First-principles data

* CuMg2GaTe4 (I-42m): HSE06+D3 theoretical minimum direct band gap 2.11 eV, theoretical SOC-corrected band gap 1.79 eV, volumetric mass density 4.94 g/cm³, formation energy with respect to competing phases 66 meV atom⁻¹
* SnV4O12 (C2): HSE06 theoretical minimum direct band gap 4.34 eV, theoretical SOC-corrected band gap 4.23 eV
* Ag2HgGeTeSe3 (Cm): HSE06 theoretical minimum direct band gap 0.39 eV, theoretical SOC-corrected band gap 0.33 eV
* SrCa2P2 (P-3m1): HSE06 theoretical minimum direct band gap 2.73 eV, theoretical SOC-corrected band gap 2.32 eV
* Tl2Hg3Te4 (C2/c): HSE06 theoretical minimum direct band gap 1.31 eV, theoretical SOC-corrected band gap 1.13 eV; vs experiment: optical gap 0.9 eV (at an unstated temperature)
* Ba2LaAg5Se6 (C2/m): HSE06 theoretical minimum direct band gap 2.13 eV, theoretical SOC-corrected band gap 1.93 eV
* CaLa2Se4 (I-42d): r²SCAN+rVV10 theoretical minimum direct band gap 2.19 eV
* ZrNbO4 (C2/m): HSE06 theoretical minimum direct band gap 1.36 eV
* Hf2ZrN4 (C2/m): HSE06 theoretical minimum direct band gap 1.85 eV, theoretical SOC-corrected band gap 1.82 eV
* Rb2Zn5Sb4 (Cmcm): HSE06 theoretical minimum direct band gap 0.64 eV, theoretical SOC-corrected band gap 0.00 eV
* X2-Sc2SiO5 (C2/c): HSE06 theoretical minimum direct band gap 6.45 eV
* Li3As (P63/mmc): HSE06 theoretical minimum direct band gap 2.51 eV
* CaAlF5 (P21/c): HSE06 theoretical minimum direct band gap 9.65 eV
* Mg3Te2Se (Cc): HSEsol theoretical minimum direct band gap 3.13 eV, volumetric mass density 3.70 g/cm³, formation energy with respect to competing phases 20 meV atom⁻¹
* mullite-type PrMn2O5: HSE06 (remark: 4f levels left out) theoretical minimum direct band gap 3.40 eV
* Na5YO4 (Pbca): HSE06 theoretical minimum direct band gap 3.93 eV